Experimentally, NiFe (P4/mmm) has a volume of 11.49 Å³/atom (diffraction). We ran SevenNet-0 (machine-learned potential) on NiFe (Fmmm, No. 69) and found that its atomic volume is 11 Å³/atom.
Experimentally, unstrained BaTiSi3O9 (P-6c2) has a volume of 13.31 Å³/atom (diffraction). When BaTiSi3O9 (P-6c2, No. 188) (-1% isotropic strain within the (10-10) plane) is calculated with rigid-ion Morse (force field), the atomic volume is 14 Å³/atom.
When HfZrSi2O8 (I-4m2, No. 119) is calculated with MACE-MPA-0 (machine-learned potential), the atomic volume is 11 Å³/atom.
We ran MACE-MPA-0 (machine-learned potential) on Ti2SiGe3 (C222, No. 21) and found that its atomic volume is 16 Å³/atom.
We ran PBEsol on MgInCH (P4/mmm, No. 123) and found that its atomic volume is 13 Å³/atom.
We ran PBEsol on Mg2SSe (P-4m2, No. 115) (+2% isotropic strain within the (001) plane) and found that its atomic volume is 25 Å³/atom.
When CdSnO3 (C2/m) is calculated with SevenNet-0 (machine-learned potential), the atomic volume is 14 Å³/atom.
When defect chalcopyrite zinc gallium sulfide (-2% isotropic strain within the (001) plane) is calculated with PBEsol, the atomic volume is 20 Å³/atom.